- Ti₃Ga₅ (Pmmm, orthorhombic): DFT-HSE06 lowest zone-centre optic mode frequency (negative when imaginary) 111.9 1/cm
- Y₂PdPtAu₂Ag₂ (C222, orthorhombic): DFT-HSE06 mean atomic volume 19 Å³/atom
- ZrRu₂Si (Fm3̄m, cubic), -1% uniaxial strain along [001]: PET-MAD-S 1.6 (machine-learned potential) strain energy per atom 2.050 meV/atom, uniaxial stress (tension positive) -4.367 GPa
- K₂YSbTe₄ (P2/m, monoclinic): DFT-PBEsol (remark: without LO-TO splitting) top zone-centre optical mode 173 1/cm
- WC-type NbN, -3% biaxial strain in the (10-10) plane: mBEEF mean atomic volume 10 Å³/atom [observed: unstrained NbN (P-6m2): volume 10.44 Å³/atom (diffraction)]
- Rb4Pd2Se3S (Cm): DFT-HSE06 E_f -1.0 eV per atom
- Mg₃SSe₂ (Immm, orthorhombic), +2% biaxial strain in the (001) plane, other dimensions held: SOGGA11 strain energy per atom 7.461 meV/atom, mean in-plane stress σ∥ (positive = tensile) 3.112 GPa
- CsPb2F5 (I4/mmm): rev-vdW-DF2 mean atomic volume 19 Å³/atom
- Ba2Se5S (C2): DFT-r2SCAN (remark: doubtful: the cell and its end members may not have kept one structure) energy relative to the composition-weighted average of BaS₃ and BaSe₃ in their Aea2 forms 23.42 meV/atom
- NaLi₂O₉ (Imm2, orthorhombic): SevenNet-0 (machine-learned potential) (remark: doubtful: it relaxed to a cell whose proportions differ from the given one's by over 8%) bulk modulus B0 30 GPa
- VRuPtPd (Pmmm, orthorhombic), on the lattice of TaRuPtPd: DFT-PBEsol near-Fermi-level density of states (DOS, window half-width ≈ 0.2 eV) 1.058 states/eV per atom, average vF 2.784 10⁵ m/s
- Hf2Ti2As (P-3m1): HSEsol lowest zone-centre optic mode frequency (negative when imaginary) 82.17 1/cm
- L12 CrPt3 (Pm-3m), +1.5% biaxial strain in the (110) plane: v2-sregTM magnetic moment 0.7 μB/atom [observed: unstrained CrPt3 (Cu3Au type, Pm-3m): saturation moment per atom 0.545 μB (0 K, ordered state)]
- ScBi₃Se₂Te₄ (Pm, monoclinic): SevenNet-0+D3(BJ) (machine-learned potential) bulk modulus B0 34 GPa
- L11 PtCu (R-3m), at 6 GPa: DFT-PBEsol near-Fermi-level density of states (DOS, window half-width ≈ 0.2 eV) 0.418 states/eV per atom, average vF 7.489 10⁵ m/s
- elpasolite Cs₂NaInCl₆: DFT-PBEsol static relative permittivity 9
- Nb₃ReS₈ (R3m, rhombohedral): vdW-DF3-opt2 E_f -1.2 eV per atom
- Ti2Pt2NiCuAl2 (P-4m2), at 2.5 GPa: DFT-PBEsol mean atomic volume 14 Å³/atom
- ordered Na₀.₆Li₀.₄I (Imm2, orthorhombic): DFT (LDA) (remark: doubtful) directionally averaged hole effective mass (harmonic mean) 0.985 m₀
- NbRh₂Zn (I4/mmm, tetragonal): DFT-r2SCAN near-Fermi-level density of states (DOS, window half-width ≈ 0.2 eV) 0.351 states/eV per atom, average vF 5.912 10⁵ m/s, polarization-averaged intraband plasma energy 4.839 eV, Drude ħω_p (ab-plane component) 2.852 eV, c-axis unscreened plasma energy 7.348 eV, bulk resistivity × MFP, directional mean 13.48 10⁻¹⁶ Ω m²
- Sc₂AsPSe₈ (C2, monoclinic): r²SCAN+D3(BJ) (remark: doubtful) conduction-band effective mass 0.75 m₀
- In₄Sb₃Bi (P4̄3m, cubic), +4.5% biaxial strain in the (001) plane, other dimensions held: MACE-MPA-0 (machine-learned potential) lowest zone-centre optic mode frequency (negative when imaginary) 41.45 1/cm
- In₂Al₅P₃As₄ (R3m, rhombohedral), -4.5% uniaxial strain along [0001]: MACE-MPA-0+D3(BJ) (machine-learned potential) mean atomic volume 23 Å³/atom
- InAl₄N₂As₃ (R3m, rhombohedral): DFT-r2SCAN mean atomic volume 18 Å³/atom
- KZrO3 (C2/m): DFT-HSE06 (remark: without LO-TO splitting) top zone-centre optical mode 1032 1/cm
- ZrNb₂ReS₈ (P3m1, trigonal), +1.6% biaxial strain in the (0001) plane: r²SCAN+D3(BJ) magnetic moment 0.1 μB/atom
- ordered MgSi₀.₅Ge₀.₅O₃ (C2/m, monoclinic): DFT (LDA) bulk modulus B0 202 GPa
- Mo₂CrS₂Se₄ (P3m1, trigonal), -2% biaxial strain in the (0001) plane: DFT-HSE06 (remark: not the ground state; doubtful: the gap is so narrow that the bands may be crossed or inverted) calculated min. direct gap 0.102 eV
- MoPdGeSi (Pmn2₁, orthorhombic): DFT-PBEsol near-Fermi-level density of states (DOS, window half-width ≈ 0.2 eV) 0.642 states/eV per atom, Voigt–Reuss–Hill shear modulus 65.06 GPa, VRH-averaged elastic modulus E 174.1 GPa, VRH Poisson's ratio 0.338, speed of sound (longitudinal, polycrystalline) 5.624 km s⁻¹, isotropic aggregate VS 2.781 km s⁻¹
- K₂AuI (Fm3̄m, cubic): DFT-PBEsol directionally averaged hole effective mass (harmonic mean) 0.541 m₀, Voigt–Reuss–Hill shear modulus 8.81 GPa, VRH-averaged elastic modulus E 22.33 GPa, elastic stiffness coefficient c11 31.73 GPa, elastic stiffness coefficient c12 8.13 GPa
- Ti₆PdIn (Pm3̄, cubic): mBEEF mean atomic volume 17 Å³/atom
- Co₂TiAl (P4/mmm, tetragonal): DFT-PBEsol (remark: without LO-TO splitting) top zone-centre optical mode 368 1/cm